Calculated properties

rVV10 predicts that AuSb2GaTe5 in P3m1 has a computed band gap E_g of 0.00 eV.
PBE gives CdZn3O4 in Pm a computed band gap E_g of 0.31 eV. In the lab, CdZn3O4 (alloy, P63mc) shows a band gap of 2.46 eV (film, near-band-edge luminescence).
r²SCAN+D3(BJ) gives Ag in Fm-3m a computed band gap E_g of 0.00 eV. When it is measured, the band gap is 0 eV (a metal, no gap).
PBE0@PBE gives MgSnN2 in R-3m a computed band gap E_g of 3.64 eV. In the lab, MgSnN2 (alloy, Fm-3m) shows a band gap of 2.3 eV.
HSE06 predicts that Ge8S3Se5 in C2/m has a computed band gap E_g of 0.15 eV.
LAK gives CdGe2HfO5 in P3m1 a computed band gap E_g of 0.41 eV.
HSE06@PBE gives RbLuSeTe in Pmm2 (lattice fixed to that of CsLuSeTe) a computed band gap E_g of 2.12 eV.
HSEsol predicts that Ge2Sc2Te5 in P-3m1 (under biaxial strain of -1.2% in the (0001) plane) has a computed band gap E_g of 0.98 eV.
PBE predicts that ScInO3 in R3c (lattice fixed to that of InGaO3) has a computed band gap E_g of 3.20 eV.
rev-vdW-DF2 gives 1T-CrS2 (uniaxial strain ε = -2.4% along [1-100]) a computed band gap E_g of 0.00 eV.
HSE06@PBE gives SnSi4C5 in P3m1 (uniaxial strain ε = +4.5% along [11-20]) a computed band gap E_g of 1.49 eV.
PBEsol predicts that HfTi3AlN3 in P-6m2 (-2% uniaxial strain along [11-20]) has a computed band gap E_g of 0.00 eV.
AM05 gives LuPb2VO6 in P4/mmm a computed band gap E_g of 0.00 eV.
MS2 predicts that TaZrSe3Te in P3m1 has a computed band gap E_g of 0.00 eV.
HSE06@PBE gives InAl5N6 in Cm (+2.4% biaxial strain in the (100) plane, other dimensions held) a computed band gap E_g of 3.68 eV.
HSE06@PBE predicts that In8Se7S in Pm has a computed band gap E_g of 1.09 eV.
r2SCAN predicts that Li2CoGeO4 in P2/m has a computed band gap E_g of 1.08 eV.
LDA gives Fe7Ni in C2/m (biaxially strained by +2% in the (001) plane, cell otherwise fixed) a computed band gap E_g of 0.00 eV.
HSE03 predicts that Sc2RuAlO6 in I4/m has a computed band gap E_g of 0.00 eV.
PBE0@PBE gives Mo2S3Se in P3m1 a computed band gap E_g of 1.94 eV. As measured, Mo2S3Se (alloy, P63/mmc) has an optical gap of 1.79 eV (1 layer, photoluminescence).
LDA gives W2SeTe3 in P3m1 a computed band gap E_g of 0.58 eV.
rev-vdW-DF2 predicts that WHfTe4 in P3m1 (at 2 GPa) has a computed band gap E_g of 0.00 eV.
LDA gives CrMoN2 in P-3m1 (+1% biaxial strain in the (10-10) plane, other dimensions held) (remark: doubtful) a computed band gap E_g of 0.00 eV.
PBEsol gives Fe3Co in P4/mmm a computed band gap E_g of 0.00 eV.
PBEsol gives KScGa8 in C2/m a computed band gap E_g of 0.00 eV.
SCAN predicts that Sn4S5Se3 in Cm (under biaxial strain of -0.5% in the (001) plane) has a computed band gap E_g of 0.74 eV. In the lab, unstrained SnS1.25Se0.75 (alloy, P-3m1) shows an optical gap of 1.71 eV (300 K, piezoreflectance).
HSE06@PBE gives Ge2SiN4 in I-42d (+3% uniaxial strain along [100], other dimensions held) a computed band gap E_g of 3.41 eV.
WC gives CuAu-ordered InGaSb2 (uniaxial strain ε = -1.2% along [100]) a computed band gap E_g of 0.00 eV. In the lab, unstrained Ga0.5In0.5Sb (alloy, F-43m) shows a band gap of 0.34 eV.
HSE06+D3(BJ) gives RbCuO in I4/mmm a computed band gap E_g of 2.83 eV.
rev-vdW-DF2 predicts that rocksalt SnS in Fm-3m has a computed band gap E_g of 0.00 eV. When SnS (alpha-SnS, orthorhombic Pnma) is measured, the band gap is 1.05 eV.
PBEsol+U gives HfZrTi2O8 in C222 (under biaxial strain of -1.5% in the (001) plane) a computed band gap E_g of 2.66 eV.
HSE06 predicts that Li2PbTeO6 in R3 has a computed band gap E_g of 2.11 eV.